Calculated properties

Cr7Ge (space group Pm-3) / GGA-PBEsol / near-Fermi-level density of states (DOS, window half-width ≈ 0.2 eV) 0.906 states/eV per atom / Voigt–Reuss–Hill shear modulus 117.3 GPa / E_VRH 306.0 GPa / C11 486.1 GPa / C12 148.4 GPa / C44 91.53 GPa
Zr4Si5Ge3 (space group Cm) / revTPSS (remark: doubtful: it includes the strain energy of another functional's geometry) / formation energy from the elements -0.77 eV/atom
CuMoO4 (space group Cmcm), under uniaxial strain of +0.8% in the [100] direction / optB88-vdW / net spin moment 0.17 μ_B/atom
Fe7Pt (space group Pmmm) / PBEsol+DMFT / largest local d moment surviving at long times in the paramagnet 2.399 μ_B / highest instantaneous on-site magnetic moment of the d electrons 2.666 μ_B
Na2SnCl4I2 (space group I4/mmm) / PBEsol+D3(BJ) / mean atomic volume 28.3 A^3/atom
ZrMoS4 (space group C2/m) / LDA / near-Fermi-level density of states (DOS, window half-width ≈ 0.2 eV) 0.644 states/eV per atom
Li3NbS2Se2 (space group Cmm2), +1.6% biaxial (100) strain at constant perpendicular cell length / GGA-PBEsol / conduction-band effective mass 1.75 m₀
FePt5 (space group Cmmm) / EAM (force field) (remark: without LO-TO splitting) / highest Γ-point phonon frequency 200 cm-1
Sc4SbS3 (space group Pmm2) / GGA-PBEsol / bulk modulus B 93 GPa
C2H6O6 (space group P21/c), at a pressure of 6 GPa / r²SCAN+D3(BJ) (remark: without LO-TO splitting) / highest Γ-point phonon frequency 3141 cm-1 [observed: C2H6O6 (P21/c) at ambient pressure: highest zone-centre phonon 3498 cm⁻¹ (295 K, polarized infrared reflectance)]
bronze-phase TiO2, [001], [010] shear strain component = +6.75% / PBEsol+DMFT / calculated band gap Eg 4.29 eV [observed: TiO2 (TiO2 (B), C2/m): band gap 3.0 eV (n-type)]
MnIr3Pd (space group Imm2) / PBEsol+DMFT (remark: not the ground state) / largest local d moment surviving at long times in the paramagnet 2.463 μ_B / highest instantaneous on-site magnetic moment of the d electrons 2.972 μ_B